DFT results

HSEsol run on ZrTaC2 (space group P-3m1) finished: computed band-gap energy = 0.00 eV
r2SCAN run on β-HgS (space group F-43m), +0.75% biaxial strain in the (001) plane finished: computed band-gap energy = 0.00 eV; vs observed: HgS (F-43m): optical gap = 0.54 eV (film, absorption edge from transmission and reflection)
HSE06 run on tetragonal SmSF (space group P4/nmm, no. 129), at 12 GPa (remark: doubtful) finished: computed band-gap energy = 0.97 eV; vs observed: SmSF (P4/nmm) at ambient pressure: band gap = 2.53 eV (optical absorption edge)
OFR2 run on BiSeBr (space group P3m1) finished: computed band-gap energy = 1.39 eV; vs observed: BiSeBr (Pnma): optical gap = 1.54 eV (light polarised E perpendicular to c)
GW (G0W0@r2SCAN) run on monoclinic K2ZrTiO6 (space group Cm, no. 8), +1.6% uniaxial strain along [100], other dimensions held finished: computed band-gap energy = 4.33 eV
r2SCAN run on trigonal Rb2AgCrI6 (space group P-3m1, no. 164) finished: computed band-gap energy = 0.85 eV
HSE06 run on tetragonal YPt2Ge2 (space group I4/mmm, no. 139) finished: computed band-gap energy = 0.00 eV
HSE06 run on tetragonal La2Pd4Al3Si (space group P-4m2, no. 115), +0.8% biaxial strain in the (100) plane finished: computed band-gap energy = 0.00 eV
HSE06 run on stannite Cu2ZnGeSe4 (space group I-42m), +2% biaxial strain in the (100) plane finished: computed band-gap energy = 0.78 eV; vs observed: unstrained Cu2ZnGeSe4 (phase not stated): band gap = 1.63 eV (direct)
LDA run on pyrochlore indium disilicate, +1.8% shear strain between [001] and [110] finished: computed band-gap energy = 1.92 eV
PBEsol run on tetragonal Ti2AuAg (space group I4/mmm, no. 139) finished: computed band-gap energy = 0.00 eV
PBEsol0 run on tetragonal CSe2 (carbon diselenide) (space group P42/mnm, no. 136) finished: computed band-gap energy = 3.94 eV
HSE06+D3(BJ) run on LiH2I (space group P21/m), +1.5% biaxial strain in the (001) plane, other dimensions held finished: computed band-gap energy = 5.79 eV
r2SCANh run on monoclinic Cd2Zn4S2TeSe3 (space group Cm, no. 8), +2% uniaxial strain along [001] finished: computed band-gap energy = 1.71 eV
GAM run on La4PS7 (space group P-4m2) finished: computed band-gap energy = 0.00 eV
LDA run on triclinic C11H17NO3 (space group P1, no. 1), -0.75% uniaxial strain along [001] finished: computed band-gap energy = 4.13 eV